{"compound": "Ta₂IrCo₃", "space_group": "#166", "method": "HISS", "remark": "doubtful: the cells may be in different spin or electronic states, so their differences needn't come from the stated change", "V/N [A^3/atom]": 14}
{"compound": "Nb₄N₅", "space_group": "#87", "system": "+1.6% biaxial strain in the (001) plane", "method": "PBEsol", "V/N [A^3/atom]": 11, "expt.": "unstrained Nb4N5 (I4/m): volume = 11.28 Å³/atom (diffraction)"}
{"compound": "GeSi₇C₂", "space_group": "#160", "method": "OFR2", "V/N [A^3/atom]": 16}
{"compound": "Y₄HfZrN₆", "space_group": "#12", "method": "r²SCAN+SOC", "V/N [A^3/atom]": 14}